According to TM, zinc-blende ZnSe in F-43m (-2% biaxial strain in the (110) plane) has a theoretical smallest direct gap of 1.557 eV. Measurements on ZnSe (F-43m) find a band gap of 2.7 eV (p-type).

According to evGW0@r²SCAN, Al2TeSe4 in I4/m (-3% uniaxial strain along [110]) has a theoretical smallest direct gap of 3.049 eV.

At the DFT-HSE06 level, SrBa2Br5Cl in Cm shows a theoretical smallest direct gap of 5.734 eV.

According to PBEsol+D3, Al2InP3 in I-4m2, #119 ((001) in-plane biaxial strain of +2%) has a theoretical smallest direct gap of 1.646 eV.

According to r²SCAN0, ordered Cs1.5Rb0.5S in P-4m2, #115 has a theoretical smallest direct gap of 3.665 eV.

According to GW (G0W0 from r²SCAN), Ga2HgSe4 in P-42m, #111 has a theoretical smallest direct gap of 1.766 eV. When Ga2HgSe4 (thiogallate, I-4) is measured, the smallest direct gap is 1.95 eV (300 K, optical).

According to SCAN+rVV10, In2CuPSe2 in I-4m2, #119 (external pressure of 2 GPa) has a theoretical smallest direct gap of 0.175 eV.

According to DFT-PBEsol, ordered PbS0.25Se0.5Te0.25 in P4/mmm, #123 ((001) in-plane biaxial strain of +1%) (remark: doubtful: the gap is so narrow that the bands may be crossed or inverted) has a theoretical smallest direct gap of 0.045 eV.

According to DFT-HSE06, ordered Cd0.5Zn0.5Sn0.5Ge0.5Se2 in Pm, #6 has a theoretical smallest direct gap of 1.444 eV and a hole mass (harmonic mean over directions) of 0.561 m_e.

According to PBE0, Pb5S4Te in R-3m (+2% biaxial strain in the (11-20) plane, other dimensions held) has a theoretical smallest direct gap of 1.591 eV, an energy relative to the unstrained cell of 8.426 meV/atom and a mean in-plane stress, positive in tension of 2.292 GPa.

According to rev-vdW-DF2, TaK2SBr5 in I4mm, #107 has a theoretical smallest direct gap of 1.496 eV.

According to r²SCANh, ordered In0.6Ga0.4As in I-4m2, #119 has a theoretical smallest direct gap of 0.668 eV.

At the sX-LDA level, Rb2NaZrOF5 in I4mm shows a theoretical smallest direct gap of 6.803 eV.

At the DFT-PBEsol level, KSrHgBi in F-43m shows a theoretical smallest direct gap of 0.752 eV.

According to DFT-HSE06, LiK2As in R3m, #160 has a theoretical smallest direct gap of 0.669 eV and a hole mass (harmonic mean over directions) of 0.407 m_e.

At the N12-SX level, tetragonal PbTiO3 in P4mm (+3% shear strain between [110] and [001]) shows a theoretical smallest direct gap of 4.220 eV.

According to DFT-HSE06, TiSi2C3 in P3m1, #156 (external pressure of 15 GPa) has a theoretical smallest direct gap of 1.778 eV.

According to HSE06+D3(BJ), ordered GeS0.5Te1.5 in Cm, #8 (in the Si2STe3 lattice) (remark: doubtful: the gap is so narrow that the bands may be crossed or inverted) has a theoretical smallest direct gap of 0.514 eV.

At the MN12-SX level, 4H-SiC in P63mc, #186 ((10-10) in-plane biaxial strain of +1.5%) shows a theoretical smallest direct gap of 4.376 eV. In the lab, unstrained SiC (3C, F-43m) shows a smallest direct gap of 6.0 eV (298 K).

At the DFT-PBEsol level, chalcopyrite BeGeN2 ((100) in-plane biaxial strain of +1.6%) shows a theoretical smallest direct gap of 3.114 eV. Measurements on unstrained BeGeN2 (Pmc21) find a band gap of 4.9 eV (powder, diffuse reflectance).

At the vdW-DF3-opt1 level, LaCaCsBr6 in P312, #149 (remark: doubtful: it relaxed to a cell whose proportions differ from the given one's by over 8%) shows a theoretical smallest direct gap of 4.437 eV.

According to DFT-HSE06, lonsdaleite Si has a theoretical smallest direct gap of 1.681 eV. When Si (phase not stated) is measured, the smallest direct gap is 3.4 eV (4 K).

According to DFT-HSE06, Ba2H3Br in P-3m1, #164 (sheared by +1.5% between the [11-20] and [1-100] axes) has a theoretical smallest direct gap of 3.437 eV.

According to DFT-r2SCAN, Pb2Cd2S3Te in Cm (+1.6% uniaxial strain along [010]) (remark: doubtful: this method may have relaxed the cell to another structure than the given one) has a theoretical smallest direct gap of 1.233 eV.

According to DFT-HSE06, LuRbS2 in P63/mmc, #194 has a theoretical smallest direct gap of 4.241 eV.

At the evGW0@r²SCAN level, YLaO3 in P21/m, #11 shows a theoretical smallest direct gap of 4.078 eV.

According to HISS, ZnCdSnO3 in P-3m1, #164 has a theoretical smallest direct gap of 2.412 eV, a shear modulus (Hill average) of 31.97 GPa, a Young's modulus (Hill average) of 89.43 GPa, an elastic constant C11 of 173.6 GPa, an elastic constant C12 of 136.5 GPa and an elastic constant C13 of 113.5 GPa.

At the r²SCAN+D3(BJ) level, SnW2S3Se3 in Cm, #8 ((001) in-plane biaxial strain of -1.6%) shows a theoretical smallest direct gap of 0.710 eV.

At the DFT-HSE06 level, TlCs2Cl3 in Immm, #71 shows a theoretical smallest direct gap of 5.127 eV, a shear modulus (Hill average) of 6.52 GPa, a Young's modulus (Hill average) of 16.99 GPa, a Poisson's ratio (Hill average) of 0.303, a longitudinal speed of sound in a polycrystal of 2.418 km/s and a transverse speed of sound in a polycrystal of 1.285 km/s.

According to HSEsol, ordered PbS0.2Se0.8 in I4/mmm, #139 has a theoretical smallest direct gap of 0.668 eV.

At the DFT-PBEsol level, ZnCu2Ba2O2Se2 in I4/mmm, #139 shows a theoretical smallest direct gap of 0.328 eV. In the lab, ZnCu2Ba2O2Se2 (I4/mmm) shows a band gap of 2.22 eV (powder, diffuse reflectance).

At the DD-RSH-CAM level, Ta2MgO6 in P42/mnm, #136 (-1.6% uniaxial strain parallel to [110]) shows a theoretical smallest direct gap of 5.611 eV. In experiments on unstrained Ta2MgO6 (P42/mnm), the band gap is 4.28 eV (absorption edge in optical transmission).